Computed values

| Crystal | Symmetry | System | Theory | Result | measured |
|---|---|---|---|---|---|
| Ba$_{4}$HgSi | No. 79 | - | PBEsol | net magnetization 0.00 Bohr magnetons per atom | - |
| V2O5 | P21/c | - | r2SCANh | enthalpy of formation -2.47 eV per atom | V2O5 (Pmmn): formation enthalpy -370.6 kcal/mol, or -2.296 eV/atom (298.15 K) |
| CuMg5O6 | C2/m | - | r2SCAN+U | calculated band gap E$_{g}$ 2.16 eV | - |
| copper oxoselenite-II | - | - | r2SCAN+U | net magnetization 0.00 Bohr magnetons per atom | Cu2O(SeO3) (P213): net moment 0.143 μB/atom (at 2 K, by SQUID magnetometry, on a single crystal) |
| plumbic oxide | No. 62 | - | HSE06 | cell volume per atom 13.1 Å^3/atom | PbO2 (P42/mnm): volume 13.88 Å³/atom (diffraction) |
| (100)-oriented Ge$_{2}$As$_{3}$P surface | No. 25 | - | r2SCAN | specific surface energy 0.72 J/m^2 | - |
| ScWO$_{4}$ | No. 12 | - | r2SCAN | enthalpy of formation -2.90 eV per atom | - |
| lanthanum oxide iodide | No. 129 | - | r2SCAN+rVV10 | calculated density 5.94 g/cm3; energy relative to the most stable decomposition products -183 meV atom⁻¹; cohesive energy per atom 5.95 eV per atom | - |
| RbBaYSe$_{3}$ | No. 12 | - | r2SCAN | G 24 GPa; elastic modulus (E) 59 GPa | - |
| BaFeO$_{3}$ | No. 194 | - | r2SCAN | K$_{0}$ 128 GPa | BaFeO3 (Pm-3m): bulk modulus 120 GPa (powder X-ray diffraction in a diamond-anvil cell to 50 GPa) |
| (11$\bar{2}$0)-oriented SnGeTe$_{2}$ surface | No. 160 | - | r2SCAN | specific surface energy 0.29 J/m^2 | - |
| (100)-oriented BaPd$_{4}$Sb$_{4}$ surface | No. 63 | - | r2SCAN | WF 4.06 eV | - |
| PX-phase lead(II) titanate | - | - | r2SCANh | enthalpy of formation -2.55 eV per atom | PbTiO3 (tetragonal, P4mm): formation enthalpy -1145.2 kJ/mol (298 K) |
| GaSbS$_{4}$ | No. 82 | wavelength: 355, thickness: 2000, diameter: 80, bias: 5, gap: HSE06, bands: semilocal | a photodiode's simulation (drift-diffusion, with HSE06's gap and AMSET on r2SCAN's bands) | photodetector bandwidth 1.27 GHz; quantum efficiency η at λ = 355 nm 100 %; η × f$_{3dB}$ 1.27 GHz; photodiode saturation current density 76.6 A/cm² | - |
| Cu$_{2}$MgIn$_{2}$S$_{5}$ | No. 8 | - | HSE06 | calculated band gap E$_{g}$ 1.30 eV | - |
| MgAs$_{2}$Se$_{4}$ | No. 12 | - | r2SCAN | calculated density 4.46 g/cm3; energy relative to the most stable decomposition products 26 meV atom⁻¹; cohesive energy per atom 3.00 eV per atom | - |
| lead(II) zirconate | No. 161 | - | r2SCAN+rVV10 | highest AO figure of merit for longitudinal acoustic waves 10.85 10⁻¹⁵ s³/kg; largest Brillouin scattering figure of merit n⁷p²/ρv 485 10⁻⁹ m² s/kg; pressure derivative of the average refractive index (dn/dP) 10.17 10⁻³ per GPa; maximum stress-optic coefficient 7.74 per TPa | - |
| Sc2Tc2C3 | C2/m | - | r2SCAN | enthalpy of formation -0.53 eV per atom | - |
| CaCuZn$_{4}$ | No. 187 | - | r2SCAN | ρ(300 K) 16.0 μΩ cm | - |
| LiMnO4 | Cmcm | - | r2SCAN | enthalpy of formation -1.50 eV per atom | - |
| Rb2CdGeTe4 | I-42m | - | r2SCAN+rVV10 | K$_{0}$ 21 GPa | - |
| aluminum fluoride oxide | No. 187 | - | r2SCAN | G 88 GPa; elastic modulus (E) 227 GPa | - |
| germanium(II) telluride | No. 198 | - | r2SCAN+rVV10 | enthalpy of formation -0.02 eV per atom | GeTe (R3m): formation enthalpy -7.8 kcal/mol (298 K) |
| BeAl$_{2}$SiP$_{4}$ | No. 82 | - | G0W0@r2SCAN | calculated G0W0+SOC direct band gap 2.29 eV; calculated difference between the direct and fundamental band gaps (G0W0+SOC) 0.00 eV | - |
| SnB12Cl12 | Cm | - | r2SCAN | cell volume per atom 21.3 Å^3/atom | - |
| TiNbMoSb$_{2}$Te$_{5}$ | No. 8 | - | r2SCAN+rVV10 | enthalpy of formation -0.42 eV per atom | - |
| LaSbSe | No. 129 | - | r2SCAN+rVV10 | enthalpy of formation -1.77 eV per atom | - |
| Zn$_{7}$O$_{6}$S | No. 146 | - | r2SCAN | cell volume per atom 12.7 Å^3/atom | - |
| SnGeSi2 | Pna21 | - | HSE06 | lattice thermal conductivity along the a axis at 300 K from the Boltzmann transport equation with HSE06 28.57 W m⁻¹ K⁻¹; κ$_{ph}$,b (300 K, HSE06 BTE) 28.87 W m⁻¹ K⁻¹; lattice thermal conductivity along the c axis at 300 K (BTE, HSE06) 26.75 W m⁻¹ K⁻¹; phonon MFP at 50% of cumulative κ$_{L}$ at 300 K from the HSE06 Boltzmann transport equation 571.8 nm; directionally averaged lattice thermal conductivity κ$_{L}$ of the isotopically pure crystal at 300 K from the HSE06 phonon BTE 30.72 W m⁻¹ K⁻¹; four-phonon scattering fraction for heat-carrying phonons at 300 K (BTE, HSE06) 6.2 % | - |
| Sc$_{4}$SbTe$_{3}$ | No. 139 | - | r2SCAN, intrinsic part, bands filled at 300 K | unconventional spin Hall conductivity (r²SCAN, spin polarisation along the spin flow) 24 ħ/e S/cm; σ$_{SH}$ (r2SCAN) 0 ħ/e S/cm | - |
| Lu2MoO6 | P2/c | - | r2SCAN, quasi-harmonic to first order | r2SCAN-calculated average linear thermal expansivity at T = 300 K 7.7 ×10⁻⁶ K⁻¹; average linear thermal expansion coefficient from 300 to 1000 K calculated with r2SCAN 8.9 ×10⁻⁶ K⁻¹; average Grüneisen parameter at 300 K (r2SCAN) 1.47; α$_{V}$ B$_{T}$ (300 K, r²SCAN) 3.89 MPa/K | - |
| imiterite (Ag$_{2}$HgS$_{2}$) | No. 14 | (011) face | r2SCAN | ionization potential (IP) 5.67 eV | - |